Computed values

- Cu2CoAlO4 (space group P-3m1, #164): r2SCAN meta-GGA density 5.85 g/cm³, energy above competing phases -1 meV/atom, cohesive energy 5.13 eV/atom
- Y2ScTc2Si3 (space group Cmcm, #63): r2SCAN meta-GGA density 5.50 g/cm³, cohesive energy 5.60 eV/atom, states at Fermi level 0.802 per eV per atom
- K2NaPO4 (space group I-42m), gap: G0W0: the Bethe-Salpeter equation (on r2SCAN's bands) binding energy of the lowest singlet exciton by the Bethe-Salpeter equation 1.329 eV, height of the first bright exciton above the lowest singlet 717 meV, total oscillator strength of the first bright exciton 0.52 per nm³, best-polarised oscillator strength of the first bright exciton 0.8 per nm³, height of the lowest singlet exciton above the lowest triplet 134.3 meV
- Ge(SeO3)2 (space group P21/c, #14): r2SCAN meta-GGA energy of formation -1.12 eV/atom
- HfCu2Zn (space group Fm-3m, #225): phonons alone in r2SCAN, at 300 K mean free path of electrons at 300 K in r2SCAN 8.5 nm
- SmLuO3 (space group P63cm, #185): r2SCAN meta-GGA volume 15.1 Å³/atom
- vaterite CaCO3 (Ama2 model): r2SCAN meta-GGA net moment 0.00 μB/atom
- TcAs (space group Pnma, #62): r2SCAN meta-GGA volume 15.3 Å³/atom
- InS (space group Pnnm): PBE, averaged at 300 K mean hole mass 0.75 mₑ
- Tl17O7Br3 (space group P63/mmc, #194): HSE06 hybrid DFT calculated band gap 1.24 eV
- CaRu2Si2 (space group I4/mmm): r2SCAN+rVV10 density 5.93 g/cm³, energy above competing phases -84 meV/atom, cohesive energy 5.82 eV/atom, states at Fermi level 0.28 per eV per atom
- NaCl-type LaP: DFT (PBEsol) energy of formation -1.56 eV/atom; vs experimental value: formation enthalpy -72.2 kcal/mol (NaCl type)
- Ba3Pb6As4S15 (space group R3m): r2SCAN, of the electrons alone, at long wavelengths birefringence 0.027, refractive index 2.762
- RbHgCrO4 (space group C2/m, #12): an optimally tuned hybrid (PBE-based, with a spin-orbit correction) calculated excess of the least direct gap over the band gap, by the optimally tuned hybrid 0.04 eV
- SrAlSi (space group P-6m2, #187): phonons alone in PBEsol, at 300 K mean free path of electrons at 300 K 4.3 nm
- ScTiB4 (space group P6/mmm): DFT (PBEsol) resistivity at 300 K of a square wire 8 nm wide 17.1 μΩ cm
- TlTaBr5Cl3 (space group P1, #1): r2SCAN meta-GGA electronic permittivity 4.42
- Sr2TiO4 (space group P4/mmm, #123): r2SCAN meta-GGA electronic permittivity 4.62, lowest optical vibration at Γ 70 cm⁻¹, highest vibration at Γ, with the longitudinal shift 737 cm⁻¹, mean frequency of the polar vibrations 125 cm⁻¹; vs experimental value: Sr2TiO4 (I4/mmm): electronic permittivity 4.5 (powder, infrared reflectivity fit)
- Dy2Hg2Sn (space group Immm): r2SCAN meta-GGA energy of formation -0.49 eV/atom
- Rb2TeSe4 (space group C2/m, #12): r2SCAN+rVV10 calculated band gap 1.14 eV
- rhombohedral PbZrO3 (space group R3m, #160): DFT-LDA least principal strain coefficient in a field along the polar axis 2.6 pC/N, largest coupling of a shear thickness vibration 35.6 %, largest transverse coefficient e31,f of a clamped film 3.90 C/m², largest harvesting figure e31,f²/ε 33.9 GPa
- NaAgRe2O8 (space group I-4, #82): HSE06 hybrid DFT calculated band gap 3.85 eV
- LuBi2O4I (space group P4/mmm, #123): r2SCAN meta-GGA Fröhlich coupling α of the electrons 1.20, binding of the electrons' large polaron 49.9 meV, Fröhlich coupling α of the holes 2.89, binding of the holes' large polaron 117.6 meV, mean energy of the longitudinal polar phonons 41 meV, electronic permittivity behind the polarons 5.97
- TcRh5 (space group P4/mmm, #123): DFT (PBEsol) phonon-limited resistivity at 300 K 9.7 μΩ cm
- Hg2SiTe4 (space group I-4, #82): r2SCAN meta-GGA electronic permittivity 11.38
- SbBrF2 (space group Ama2, #40): HSE06 with spin-orbit coupling Rashba coefficient of the valence edge in HSE06 0.05 eV Å, overall share of the conduction edge's spins on one axis in HSE06 99 %, excess of the least direct gap over the band gap with spin-orbit coupling in HSE06 0.11 eV, overall share of the valence edge's spins on one axis in HSE06 65 %, valley splitting of the valence edge in HSE06 0.000 meV
- SnRe2O9 (space group C2/c): a learned potential, on a structure that the potential relaxed and DFT didn't volume by a learned potential, on a structure that it relaxed and DFT didn't 15.39 Å³ per atom, formation energy by a learned potential, on a structure that it relaxed and DFT didn't -1.569 eV per atom, energy above rivals by a learned potential, on a structure that it relaxed and DFT didn't 51 meV per atom
- La2ZnO4 (space group P-3m1, #164): r2SCAN meta-GGA energy of formation -2.99 eV/atom
- LaThPt2Si2 (space group P-6m2, #187): isotropic Eliashberg theory in PBEsol superconducting temperature by isotropic Eliashberg theory 5.6 K
- RbBiO2 (space group C2/c, #15): HSE06 hybrid DFT calculated band gap 3.06 eV
- Ge3SiAs4Se4 (space group Pnn2): r2SCAN+rVV10 (remark: without LO-TO splitting) top optical phonon 440 cm-1
- Li2SO4·H2O (space group P1, #1): r2SCAN meta-GGA shear modulus 20 GPa, Young's modulus 51.7 GPa